First-principles data

- Hf$_{3}$C$_{2}$N(01$\bar{1}$3) surface (P$\bar{3}$m1): r²SCAN work function 3.42 eV
- PdAs$_{3}$ (palladium arsenide) (Im$\bar{3}$): r²SCAN formation energy -0.21 eV per atom
- tin monoxide (Pbca): r2SCAN+rVV10 formation energy -1.41 eV per atom; vs measured: SnO (P4/nmm): formation enthalpy = -286.2 kJ/mol (298 K)
- ordered PtSn$_{0.5}$Si$_{0.5}$Se (R3), temperature: 900, bands: hse06: Boltzmann transport with scattering in proportion to the density of states (r2SCAN's bands fitted to HSE06's, with spin-orbit coupling) Seebeck coefficient without doping at 900 K, with scattering in proportion to the density of states 480 μV/K
- KSr$_{3}$Ti$_{2}$Ta$_{2}$O$_{12}$ (R$\bar{3}$m): r²SCAN root-mean-square Fermi velocity 3.61 10⁵ m/s
- Co$_{16}$Pt$_{13}$ intermetallic (I$\bar{4}$3m): r²SCAN volume 13.2 Å³ per atom
- CsCuPTeSe$_{2}$ (P2$_{1}$/c), temperature: 300: Boltzmann equation in the hybrid HSE06 mean width of the phonons, as a share of their frequency, at 300 K by the Boltzmann equation in HSE06 8.30 %
- CaY2ReIrH12 (R3m), gap: HSE06, wavelength: 193, period: 100, width: 30, height: 150: Meep, on r2SCAN with the gap of HSE06 wire-grid extinction ratio at 193 nm 39.6 dB, wire-grid transmittance at 193 nm 16 %
- ordered AgGa$_{0.5}$Al$_{0.5}$Te$_{2}$ (I$\bar{4}$): r²SCAN density 5.56 g/cm³, energy above competing phases 0 meV/atom, cohesive energy 3.04 eV/atom
- Hf$_{2}$O(SO$_{4}$)$_{3}$ (R$\bar{3}$c): r²SCAN electronic permittivity 2.90, lowest optical vibration at Γ 61 cm⁻¹, highest vibration at Γ, with the longitudinal shift 1249 cm⁻¹
- wurtzite boron arsenide (P6$_{3}$mc): evGW0 calculated band gap 2.02 eV; vs measured: BAs (cubic (zinc blende), F-43m): band gap = 1.82 eV (single crystal, 300 K, UV-visible absorption)
- Ba3AsN (P63/mmc): HSE06 calculated band gap 1.46 eV